DFT results

ordered Hf₀.₅Zr₀.₅C (space group Imma) | DFT-PBEsol | calculated band gap 0.0 eV
V₄N (space group Pm3̄m) | BLYP | calculated band gap 0.0 eV
In₃SbPAs (space group P3m1) | DFT-PBEsol | calculated band gap 0.0 eV
β-BeO | PW91 | calculated band gap 7.3 eV; vs experimental value: BeO (P63mc): band gap 10.6 eV
ordered Mg₀.₅Zn₀.₅O (space group R3̄m), -2.4% uniaxial deformation along [11̄00] | HSE06@PBE | calculated band gap 4.4 eV; vs experimental value: Mg0.5Zn0.5O (alloy, P63mc): band gap 4.5 eV (film)
cubic BaSnO₃ | DFT-HSE06 | calculated band gap 1.9 eV; vs experimental value: band gap 3.1 eV (perovskite)
Ti₂NbCN₂ (space group Immm) | DFT-PBEsol | calculated band gap 0.0 eV
BAl₃Sb₄ (space group Pmm2), 3 GPa | DFT-PBEsol | calculated band gap 0.0 eV
TaSn₂S₆ (space group P3̄m1) | r2SCAN+rVV10 | calculated band gap 0.0 eV
ilmenite-type MgSnO₃ (space group R3̄), R3̄ chemical order, 25% hetero-pairs | DFT-PBEsol | calculated band gap 2.7 eV; vs experimental value: MgSnO3 (phase not stated): optical gap 3.38 eV (film, direct allowed, spray-deposited from 1:1 Mg:Sn solution, annealed at 500 C, Tauc plot)
TaWTiN₃ (space group P6̄2c) | DFT-PBE | calculated band gap 0.0 eV
cubic perovskite RbZnF3 (space group Pm-3m), -1% biaxial strain in the (110) plane | HSE06@PBE | calculated band gap 6.4 eV